When rhombohedral NiCu₂Sn₄ in R-3m, no. 166 is calculated with r²SCAN, the density of states N(E) averaged over approximately EF ± 0.2 eV is 0.373 states/eV per atom. We ran PBEsol on the neutral point defect Ti_Nb in tetragonal Y₂TiNbSi₂ in P-4m2, no. 115 (24-atom cell, μi = μi(pure element)) and found that its ΔEf is -0.06 eV. We ran OFR2 on the neutral point defect As_Ga (site 5 of 6) in triclinic Ga₆P₂AsSb₃ in P1, no. 1 (24-atom cell, μi = μi(pure element)) (remark: doubtful: it includes the strain energy of another functional's geometry) and found that its ΔEf is 1.66 eV. We ran PBEsol on tetragonal PdFeOTe in P4/nmm, no. 129 and found that its cell parameter a is 3.871 Å, its unit-cell parameter c is 8.282 Å, its density is 8.184 g/cc, its average distance from each atom to its closest neighbor is 2.332 Å and its shortest nearest-neighbor distance is 1.937 Å. When rhombohedral Y₄PtZn₂Al in R-3m, no. 166 is calculated with GAM, the density of states N(E) averaged over approximately EF ± 0.4 eV is 0.662 states/eV per atom. When chalcopyrite CdSiAs2 in I-42d is calculated with PBE0, the calculated band gap is 2.05 eV. Measurements on CdSiAs2 (I-42d) find a band gap of 1.55 eV (chalcopyrite, 298 K, direct). We ran PBEsol on Cs substituting for K (12-fold site) in K3CrO8 in I-42m (1 in 6) and found that its total magnetization of the cell is 2 μ_B and its largest atomic spin magnetic moment is 0.983 μ_B. We ran PBEsol on Zr substituting for Ti in TiS in P63/mmc (1 in 18) and found that its density of states N(E) averaged over approximately EF ± 0.4 eV is 0.557 states/eV per atom. When rhombohedral Y₈P₃Se₄S in R-3m, no. 166 is calculated with BEEF-vdW, the density of states N(E) averaged over approximately EF ± 0.4 eV is 0.356 states/eV per atom. When the point defect Be_Si in ε-FeSi-type NiSi (25% Be-doped) is calculated with PBEsol, the density of states N(E) averaged over approximately EF ± 0.4 eV is 0.317 states/eV per atom. When cubic Fr₂TlRhF₆ in Fm-3m, no. 225 is calculated with r²SCAN, the calculated band gap is 2.51 eV. We ran r²SCAN on monoclinic Mg₃SnSTe₂Se in Cm, no. 8 and found that its formation energy from the elements is -0.95 eV/atom. When SrCaU2O8 in P2/m is calculated with PBEsol, the static εr is 20.1. We ran r²SCAN on a free-standing 2D crystal of monoclinic Bi₂Sb₄Se₄Te₅ in Cm, no. 8 (2 monolayers) (remark: doubtful) and found that its E_vac − E_CBM is 4.49 eV. When monoclinic La₂MoO₆ in P2₁/c, no. 14 is calculated with PBEsol0, the calculated largest gap near EF is 4.617 eV and the calculated energy separation between the highest filled and lowest empty states is 4.617 eV. As measured, La2MoO6 (I-42m) has a band gap of 3.65 eV (powder, absorption edge from reflection spectrum). We ran MACE-MPA-0 (machine-learned potential) on trigonal SrLaPt₂P₂ in P-3m1, no. 164 and found that its bulk modulus K is 98 GPa. We ran r2SCAN+SOC on TaNb2WP4 in Pmm2 and found that its density of states N(E) averaged over approximately EF ± 0.4 eV is 0.314 states/eV per atom. When orthorhombic Mg₃HgTe₂Se₂ in Cmm2, no. 35 is calculated with PBE0, the formation energy referenced to the P-43m phases of Mg₃HgTe₄ and Mg₃HgSe₄ is 15.71 meV atom⁻¹. When the point defect Sc_Hf in hexagonal Hf₃Zr₃CoSb₂ in P-62m, no. 189 (11.1% Sc-doped) is calculated with PBEsol, the density of states N(E) averaged over approximately EF ± 0.4 eV is 0.850 states/eV per atom. When LaCuIn in P-62m is calculated with HSE06, the calculated band gap is 0.00 eV. When a (110) slab of tetragonal RuIr₂NiAl₄ in P4mm, no. 99 (10.5-Å-thick slab) is calculated with BLYP, the E_vac − EF is 4.33 eV. We ran PBEsol on a (100) slab of tetragonal CoNi₂Zn in I4/mmm, no. 139 (5.3-Å-thick slab) and found that its surface energy γ is 2.33 J/m2. When hexagonal Cu₆InSn in P-6m2, no. 187 is calculated with r2SCAN+D3(BJ), the formation energy from the elements is 0.01 eV/atom. We ran rev-vdW-DF2 on the point defect N_O in tetragonal NiTeO in P4/nmm, no. 129 (25% N-doped) and found that its density of states N(E) averaged over approximately EF ± 0.4 eV is 0.703 states/eV per atom.